Simulation summary

Task: estimate the optB88-vdW result for tungsten monocarbide (space group P6₃mc, no. 186).
Answer: density of states within about 0.2 eV of the Fermi level 0.448 states/eV per atom

Q: What does revPBE give for AgLaO₃ (space group R3̄c, no. 167) (relaxed from R3c) (remark: doubtful)?
A: The density of states within about 0.2 eV of the Fermi level is 0.251 states/eV per atom.

Task: estimate the DFT-LDA result for AlCuPt₂ (space group P4/mmm, no. 123) (+3% strain along the [110] axis, no transverse cell relaxation).
Answer: density of states within about 0.2 eV of the Fermi level 0.184 states/eV per atom, mean Fermi velocity 6.152 10⁵ m/s, energy relative to the unstrained cell 12.94 meV/atom and uniaxial stress, positive in tension 10.10 GPa

Q: What does rev-vdW-DF2 give for TiSn2S3Se3 (space group P3m1)?
A: The density of states within about 0.2 eV of the Fermi level is 0.091 states/eV per atom.

Task: estimate the DFT-LDA result for Mg₂Na₂CTe (space group Pmm2, no. 25) (remark: doubtful).
Answer: density of states within about 0.2 eV of the Fermi level 0.051 states/eV per atom

Task: estimate the rev-vdW-DF2 result for Ge2ScGaTe5 (space group P3m1).
Answer: density of states within about 0.2 eV of the Fermi level 0.412 states/eV per atom

Task: estimate the DFT (PBEsol) result for lutecium (space group P6₃/mmc, no. 194) (ε_biax = +2% in the (0001) plane).
Answer: density of states within about 0.2 eV of the Fermi level 1.580 states/eV per atom, mean Fermi velocity 3.342 10⁵ m/s, energy relative to the unstrained cell 7.274 meV/atom and mean in-plane stress, positive in tension 2.241 GPa

Q: What does DFT-LDA give for TiAu2 (space group I4/mmm) (+0.8% biaxial strain in the (001) plane)?
A: The density of states within about 0.2 eV of the Fermi level is 0.706 states/eV per atom, the mean Fermi velocity is 1.562 10⁵ m/s and the largest spin moment on one atom is 0.000 μB.

Q: What does DFT (PBE) give for L10 iron platinum?
A: The density of states within about 0.2 eV of the Fermi level is 0.664 states/eV per atom, the mean Fermi velocity is 4.961 10⁵ m/s, the spin polarisation near the Fermi level is -41.48 % and the largest spin moment on one atom is 2.926 μB.
In the lab, it shows an ordered moment of 2.8 μB (for Fe, by neutron diffraction, on a bulk sample).

Task: estimate the TPSS result for NbTi₃Si₄ (space group Pmmm, no. 47).
Answer: density of states within about 0.2 eV of the Fermi level 0.574 states/eV per atom

Task: estimate the DFT (PBEsol) result for Zn₅La (space group P6/mmm, no. 191).
Answer: density of states within about 0.2 eV of the Fermi level 0.387 states/eV per atom, Drude plasma energy (mean over directions) 4.157 eV, Drude plasma energy (in the basal plane) 3.824 eV, Drude plasma energy (along c) 4.754 eV, resistivity times mean free path, ρλ (mean over directions) 16.84 10⁻¹⁶ Ω m² and resistivity times mean free path, ρλ (in the basal plane) 20.21 10⁻¹⁶ Ω m²

Task: estimate the r2SCAN meta-GGA result for VZr₃C₄ (space group Pm3̄m, no. 221).
Answer: density of states within about 0.2 eV of the Fermi level 0.327 states/eV per atom, shear modulus (Hill average) 175.1 GPa, Young's modulus (Hill average) 421.7 GPa, elastic constant C11 484.8 GPa, elastic constant C12 114.0 GPa and elastic constant C44 168.6 GPa